First-principles data

Crystal, Space group, System, Method, Remark, Result, lab value
CoWF6, "R-3, #148", -, PBEsol, -, lattice parameter c 13.91 Å; crystallographic density Dx 5.416 g/cm³; average nearest-neighbor distance ⟨dNN⟩ 1.953 Å, -
alpha-lead monoxide, "P4/nmm, #129", -3% uniaxial strain along [001], r²SCAN+rVV10, "doubtful: the pseudopotential, basis or grid may have caused an error", lattice parameter c 4.839 Å, "unstrained PbO (litharge (tetragonal, B10), P4/nmm): a = 3.973, c = 5.019 Å"
Mn2RuC6P6, "P-31m, #162", -, r²SCAN, not the ground state; doubtful: two programs disagree under PBEsol, lattice parameter c 6.771 Å, -
ZnSnF6, R-3, -, r²SCAN, -, lattice parameter c 13.94 Å; crystallographic density Dx 4.659 g/cm³; average nearest-neighbor distance ⟨dNN⟩ 1.980 Å, "a = 5.216, c = 13.801 Å (powder)"